With HSE06, we obtain for InGaAl3Sb5 (P1) a theoretical largest energy gap near the Fermi level of 1.305 eV and a theoretical HOMO-LUMO gap of 1.305 eV.

With r2SCANh, we obtain for monoclinic Al₇InP₆As₂ (Cm) a theoretical largest energy gap near the Fermi level of 2.224 eV and a theoretical HOMO-LUMO gap of 2.224 eV.

With LDA, we obtain for monoclinic SnHfS₂Se₂ (C2/m) a theoretical largest energy gap near the Fermi level of 0.566 eV and a theoretical HOMO-LUMO gap of 0.566 eV.

Experimentally, MnLiPO4 (olivine, Pnma) has an ordered moment of 4.29 μB (for Mn). With HSE06, we obtain for orthorhombic MnLiPO₄ (Cmcm) (remark: not the ground state) a theoretical largest energy gap near the Fermi level of 4.621 eV, a theoretical HOMO-LUMO gap of 4.621 eV and a maximum site-projected spin moment of 4.434 Bohr magnetons.